At the PBEsol level, Cs2Au2Te5Se (space group C2) shows a volume of 35.3 Å³ per atom.

At the HSE06 level, PdSnSb<sub>2</sub> (space group Cmmm, orthorhombic) shows a volume of 24.4 Å³ per atom.

At the AM05+SOC level, ZrTe (space group P4/nmm, tetragonal) shows a volume of 23.9 Å³ per atom. As measured, ZrTe (P-6m2) has a volume of 23.68 Å³/atom (diffraction).

At the r²SCAN level, spinel Sn<sub>3</sub>N<sub>4</sub> (remark: doubtful) shows a volume of 13.2 Å³ per atom.

According to r2SCAN+D3(BJ), TiP<sub>2</sub>O<sub>6</sub>F<sub>2</sub> (space group P-3m1, trigonal) (biaxially strained by -0.75% in the (0001) plane) has a volume of 12.6 Å³ per atom.

At the r²SCAN level, ordered BeS<sub>0.5</sub>Se<sub>0.5</sub> (space group P-4m2, tetragonal) (+0.8% [110] uniaxial strain) shows a volume of 15.9 Å³ per atom.

At the HISS level, AgGaCl<sub>3</sub>Br (space group P1, triclinic) (-2% [100] uniaxial strain) shows a volume of 32.8 Å³ per atom.

At the PBEsol level, TiCo<sub>4</sub>Al<sub>3</sub> (space group I4/mmm, tetragonal) shows a volume of 11.6 Å³ per atom.

At the PBEsol level, ordered AlP<sub>0.5</sub>As<sub>0.25</sub>Sb<sub>0.25</sub> (space group R3m, rhombohedral) (at 2 GPa) shows a volume of 22.5 Å³ per atom.

At the MACE-MPA-0 (machine-learned potential) level, PdTe (space group R3m, rhombohedral) shows a volume of 23.3 Å³ per atom. Measurements on PdTe (P63/mmc) find a volume of 21.17 Å³/atom (diffraction).

According to HSE06, CuPt<sub>3</sub> (space group P4/mmm, tetragonal) has a volume of 14.4 Å³ per atom.

According to HSE06, ordered Cs<sub>0.25</sub>Rb<sub>0.75</sub>CN (space group Fmm2, orthorhombic) has a volume of 28.1 Å³ per atom.